Compound  Symmetry  Case  Functional  Remark  Average volume per atom [Å^3/atom]  measured
ordered In0.5Ga0.5Te  R-3m  -  r2SCAN  -  28  -
ordered BaSrTiSe2.5S1.5  P1  -  MACE-MPA-0 (machine-learned potential)  -  31  -
Zr2Sn3S10  P-3m1  -  vdW-DF3-opt1  -  22  -
TiVSi  P4/nmm  -1% uniaxial strain along [100]  MACE-MPA-0 (machine-learned potential)  -  14  -
Ir3Mg  Cmmm  -  PET-MAD-S 1.6 (machine-learned potential)  -  14  -
LaPd2Ga  R-3m  -  r²SCAN-L  -  21  -
TiO3  Cmcm  -  r²SCAN+D3(BJ)  -  10  -
K2Na2OSe  P4mm  ε_biax = +1.6% in the (100) plane  PBEsol  -  23  -
SrMg3Ge2  Pn-3m  -  PET-OMAD-S (machine-learned potential)  -  26  -
lanthanum yttriate  P3m1  ε_biax = -2.25% in the (0001) plane  PBEsol  -  14  -
NaInGeF6  P312  -  PBEsol  -  17  -
ordered In0.6Ga0.4P0.4Sb0.6  R3m  uniaxial [0001] strain of -0.5%  PBEsol  -  28  -
Mg5TiAl2  C222  -  PBEsol  -  20  -
indium mononitride  P63/mmc  -  PET-MAD-S 1.6 (machine-learned potential)  -  13  InN (P63mc): volume = 15.39 Å³/atom (diffraction)
BaIrSiO6  P312  -  PBEsol  doubtful  14  -
CdSc2Se4  P-42m  -  SevenNet-l3i5 (machine-learned potential)  -  31  -
Hf2NiGa3  R-3m  -  LAK  -  16  -
Al2Se2Te  Immm  -  PBEsol  -  24  -
AgLa2C3O9F  P-6m2  -  PBEsol  -  12  -
TiNiCuAl  F-43m  pressure: 8 GPa  r2SCAN  -  12  -
KNaCdSnS4  I-4  -  r²SCAN+D3(BJ)-ATM  -  26  -
H4PbNCl3  R3  -  r2SCAN  -  20  -
KGaPo2  I4/mcm  -  PET-MAD-S 1.6 (machine-learned potential)  -  34  -
ZnAl3  C2/m  -  PBEsol  -  16  -